DFT results

ilmenite-type CaSnO3 by HSE06 → calculated bandgap energy 4.81 eV [measured: band gap 4.4 eV (powder, optical absorption)]
CdMg2STe2 (space group C222, #21) by HISS → calculated bandgap energy 1.82 eV
Al3As2Sb (space group I-4m2) by r2SCAN → calculated bandgap energy 1.49 eV
HgBe5S3Se3 (space group P3m1) by DD-RSH-CAM → calculated bandgap energy 2.77 eV
karrooite (MgTi2O5) by rSCAN → calculated bandgap energy 3.26 eV [measured: band gap 3.4 eV (pseudobrookite)]
PdNb2S4Se2 (space group C2/m, #12), -1% [010] uniaxial strain by r²SCAN+D3(BJ) → calculated bandgap energy 0.00 eV
Ag2GeSSe2 (space group Cmc21, #36) by rev-vdW-DF2 (remark: doubtful: the gap is so narrow that the bands may be crossed or inverted) → calculated bandgap energy 0.02 eV
Ga2Te3 (space group I41md, #109), +1.5% biaxial strain in (001), no Poisson relaxation by HISS → calculated bandgap energy 1.99 eV [measured: unstrained Ga2Te3 (sphalerite, F-43m): band gap 1.35 eV (298 K)]
Al2Ga2SbAs3 (space group Pmm2, #25), ε_biax = -0.75% in the (001) plane by HSE06 → calculated bandgap energy 1.20 eV
Ru2Si (space group Fm-3m, #225), external pressure of 8 GPa by MS1 → calculated bandgap energy 0.00 eV
Mg3TaN3 (space group Cmcm), +2% biaxial strain in the (100) plane by HSE12 → calculated bandgap energy 0.28 eV
In4P3Bi (space group P-43m) by HSE06 → calculated bandgap energy 0.23 eV
Sc2HfN3 (space group Immm, #71) by HSE06 → calculated bandgap energy 0.00 eV
baddeleyite-type HfO2 by HSE06 → calculated bandgap energy 5.66 eV [measured: band gap 5.7 eV (monoclinic)]
Sc2BiO2 (space group I4/mmm, #139) by AM05+U → calculated bandgap energy 0.00 eV
Sb3AlN3P (space group P3m1) by HSE06 → calculated bandgap energy 0.00 eV
ZrNbAs (space group P4/nmm, #129) by r2SCAN → calculated bandgap energy 0.00 eV
Cu2ZnICl3 (space group Cm, #8) by DD-r²SCANH+SOC → calculated bandgap energy 3.99 eV
HfPt2In (space group P4/mmm, #123) by LDA+SOC → calculated bandgap energy 0.00 eV
ZnCd5O6 (space group P31m, #157) by CAM-B3LYP → calculated bandgap energy 4.10 eV [measured: ZnCd5O6 (alloy, Fm-3m): optical gap 2.88 eV (film, optical absorption)]
zircon-type GdVO4 by PBE0 → calculated bandgap energy 5.32 eV
Cu2HgSnSe3Te (space group Cm, #8) by HISS+SOC (remark: doubtful) → calculated bandgap energy 0.48 eV
In2Ga2Al2Sb5As (space group P1, #1) by SCAN0 → calculated bandgap energy 1.55 eV
Li2AgAuTiS4 (space group I222) by HSE06 → calculated bandgap energy 2.13 eV